| formula | symmetry | case | method | remark | result | experimental value |
|---|---|---|---|---|---|---|
| Rh2CoCaB2 | Cmmm | - | r2SCAN meta-GGA | - | density 7.41 g/cm³; energy above competing phases 55 meV/atom; cohesive energy 5.54 eV/atom; states at Fermi level 0.29 per eV per atom | - |
| monoclinic SnCsCl3 | - | - | r²SCAN+rVV10 | - | density 3.59 g/cm³; energy above competing phases -19 meV/atom; cohesive energy 3.36 eV/atom | density 3.45 g/cm³ (monoclinic, single crystal, directly measured density) |
| CaTlBr3 | Cmcm | - | r2SCAN meta-GGA | - | electronic permittivity by r2SCAN 3.79 | - |
| La2Cu2O5 | Pbam | - | DFT (PBE) | - | formation energy -2.11 eV per atom | - |
| LiFePO4F | P-1 | - | r2SCAN meta-GGA | - | largest atomic moment 3.98 μB; magnetisation 0.00 T; lead of parallel spins over the best other order -53 meV per magnetic atom | - |
| Re2YB6 | Immm | - | DFT (PBE) | - | density 9.59 g/cm³; energy above competing phases 135 meV/atom; cohesive energy 6.78 eV/atom; states at Fermi level 0.36 per eV per atom | - |
| Rh6Cr2MoW | P2_1/m | - | r2SCAN meta-GGA | - | formation energy -0.18 eV per atom | - |
| Fe2La2O3S2 | I4/mmm | - | r2SCAN meta-GGA | - | volume 16.2 Å³ per atom | - |
| gamma-InSe | - | - | vdW-DF3-opt2 | - | formation energy -0.48 eV per atom | formation enthalpy -118 kJ/mol (at 298 K) |
| PbAgO2Cl | Cmcm | - | HSE06 hybrid DFT | - | calculated least direct gap 1.94 eV; density 6.53 g/cm³; energy above competing phases 228 meV/atom | - |
| Be2PH | R-3m | - | r2SCAN meta-GGA | - | formation energy -0.13 eV per atom | - |
| Cr2Al3Y3O12 | Ia-3d | - | r²SCAN+U | the magnetic order is undecided | net magnetic moment 0.30 μB per atom | - |
| Li4Na2S3 | I4/mmm | - | r²SCAN+rVV10 | - | volume 16.6 Å³ per atom | - |
| OsHfGe | Pnma | - | DFT (PBE) | - | volume 16.8 Å³ per atom | - |
| MnSrCs4Te4 | I222 | - | DFT (PBE) | - | largest atomic moment 4.26 μB; magnetisation 0.00 T; lead of parallel spins over the best other order -2 meV per magnetic atom | - |
| LuSBr | Pmmn | - | r2SCAN meta-GGA | - | net magnetic moment 0.00 μB per atom | - |
| KOH·2H2O | Pmc21 | - | r²SCAN+rVV10 | - | volume 9.3 Å³ per atom | - |
| Mg2NaPCl2 | R-3m | - | r²SCAN+rVV10 | - | calculated least direct gap 3.13 eV | - |
| CoOsSbO6 | P42nm | - | r2SCAN meta-GGA | - | net magnetic moment 0.10 μB per atom | - |
| Al2Zn6Cd4Ba3 | I4/mmm | - | r2SCAN meta-GGA | - | net magnetic moment 0.00 μB per atom | - |
| NiCuRb2Cl6 | I4/mmm | - | r²SCAN+rVV10 | - | density 3.67 g/cm³; energy above competing phases 29 meV/atom; cohesive energy 3.37 eV/atom | - |
| BiSrK | P4/nmm | - | r2SCAN meta-GGA | - | formation energy -0.84 eV per atom | - |
| bcc Nd | Im-3m | no spin | DFT (PBE) | - | formation energy 0.13 eV per atom | - |
| stannite ZnCu2SiTe4 | - | - | HSEsol | - | calculated least direct gap 1.18 eV; calculated band gap with spin-orbit coupling 0.86 eV; density 5.84 g/cm³; energy above competing phases -8 meV/atom | band gap 1.47 eV (stannite, 300 K, direct), band gap 1.47 eV (tetragonal), density 5.77 g/cm³ (stannite, 300 K, X-ray) |